DFT results

r2SCAN+D3(BJ)+SOC gives a vanadium atom occupying a tantalum lattice site (site 2 of 2) in WNbTa2Si8 (P2/m) (1 of 8 replaced) a DOS near E_F (about ±0.4 eV) of 0.232 states/eV per atom.

GGA-PBEsol gives Cu3MnO4 (Fmmm) (remark: doubtful) a volume per atom of 11 Å³ per atom.

PBEsol+DMFT predicts that AlCuCoRu (F-43m) has a largest long-lived d-shell local moment in the paramagnetic state of 0.621 μB and a max. instantaneous d moment of 1.513 μB.

HSE06 gives the (001) surface of ZrPtGe (Pnma) (11.5 Å film) (remark: doubtful: it includes the strain energy of another functional's geometry) a surface energy γ of 2.4 J m⁻².

LDA gives the (100) surface of Ag2S3 (Fdd2) (6.0 Å thick film) (remark: doubtful: it includes the strain energy of another functional's geometry) a surface energy γ of 0.5 J m⁻².

r²SCAN predicts that neutral In_Ni in In2NiPt3La2 (P3m1) (cell size N_atoms = 32) has a mean radial shift ⟨Δr⟩ of the defect's first neighbours (negative if inward) of 0.051 Å and a greatest distance moved by any host atom of 0.297 Å.

GGA-PBEsol predicts that the (100) surface of GaNbZr (I4/mmm) (7.6 Å thick film) has a surface energy γ of 2.3 J m⁻².

r2SCAN+SOC predicts that the (101) surface of V8Mo (I4/mmm) (5.6 Å film) (remark: doubtful: it includes the strain energy of another functional's geometry) has a surface energy γ of 2.9 J m⁻².

r2SCAN+D3(BJ) predicts that the (10-10) surface of AlAg2Ba (R-3m) (7.9 Å thick film) has an E_vac − E_F of 3.4 eV.

GGA-PBEsol gives NbTa2SbO10 (Pm) an average bond length from Nb to its 5 closest atoms of 1.920 Å and an average bond length from Sb to its 5 closest atoms of 1.944 Å.

LDA predicts that the (11-20) surface of cadmium monosulfide (CdS) (R3m) (4.1 Å thick film) has a CBM depth below vacuum of 4.1 eV. When CdS (P63mc) is measured, the electron affinity is 4.8 eV (single crystal, photoemission).

Stillinger-Weber (force field) gives HgCd4S3Te2 (Cm) a volume per atom of 28 Å³ per atom.

GGA-PBEsol predicts that HfTlS2F (P2_1/m) (remark: doubtful) has a m_e* of 0.70 m₀.

r2SCAN+rVV10 predicts that the (100) surface of TiCuGeSi (P4/nmm) (7.2 Å film) (remark: doubtful) has a DOS near E_F (about ±0.2 eV) of 0.567 states/eV per atom.

r2SCAN+rVV10 predicts that neutral Va_N in CoCNO2H5Cl2 (C2/c) (cell size N_atoms = 48) has a mean radial shift ⟨Δr⟩ of the defect's first neighbours (negative if inward) of -0.211 Å and a greatest distance moved by any host atom of 1.249 Å.

HSE06+D3(BJ) predicts that ZrHf4Se5Te5 (P3m1) has a DOS near E_F (about ±0.4 eV) of 0.149 states/eV per atom.

PET-OMat-S (machine-learned potential) gives the (100) surface of Mo3W2Nb2 (C2/m) (9.9 Å thick film) a surface energy γ of 2.9 J m⁻².

GGA-PBEsol gives P_Se (next to 1 As and 1 Se) in diarsenic pentaselenide (As2Se5) (Fdd2) (1 of 20 replaced) a substitution energy E_sub of 1.1 eV.

HSE06 predicts that Sn substituting for Al (site 1 of 3) in Co4CuAl5 (P4/mmm) (4% Sn) has a DOS near E_F (about ±0.4 eV) of 0.275 states/eV per atom.

HISS predicts that the (010) surface of CuV5 (Cmmm) (6.0 Å thick film) has a computed band-gap energy of 0.0 eV.

r2SCAN+SOC gives the (001) surface of tantalum diarsenide (TaAs2) (I4/mmm) (8.5 Å thick film) an E_vac − E_F of 4.9 eV.

r²SCAN gives Sb substituting for Si (site 4 of 4) in Co5Ni3Si4 (Pm) (1 in 8) a DOS near E_F (about ±0.4 eV) of 0.760 states/eV per atom.

HSE06@PBE predicts that the (100) surface of theta-Al2O3 (C2/m) (11.5 Å film) has a computed band-gap energy of 6.3 eV. In the lab, bulk Al2O3 (θ, C2/m) shows a band gap of 7.4 eV.

r²SCAN predicts that the (110) surface of PbAg2Br4 (C2/m) (8.5 Å thick film) has a surface energy γ of 0.1 J m⁻².

r²SCAN predicts that a neutral Zn-on-La antisite in La2PtZn3Ga4 (P-4m2) (30-atom cell, from the pure elements) has a ΔE_f of 3.8 eV.

r²SCAN gives the (10-10) surface of Co3Mn2Ge (P-3m1) (3.5 Å thick film) (remark: doubtful: it includes the strain energy of another functional's geometry) a surface energy γ of 2.3 J m⁻².

LDA predicts that MoAl5 (P6322) has a DOS near E_F (about ±0.4 eV) of 0.203 states/eV per atom.

GGA-PBEsol predicts that the (11-20) surface of NiHfGe (P6_3mc) (8.1 Å thick film) has a surface energy γ of 2.4 J m⁻².

r²SCAN gives the (100) surface of NiMn3 (I4/mmm) (7.0 Å thick film) a computed band-gap energy of 0.0 eV.

HSE06 predicts that Zn_As (9-fold site) in Pd6CaAs4 (P-6m2) (1 of 12 replaced) has a DOS near E_F (about ±0.4 eV) of 0.358 states/eV per atom.

LDA predicts that MgMoF6 (C2/m) has a largest local spin magnetic moment μ_spin of 1.025 μB.

HSE06+D3 predicts that a free-standing 2D crystal of GeGaSbSe (P3m1) (2 layers thick) has a m_e* of 0.15 m₀.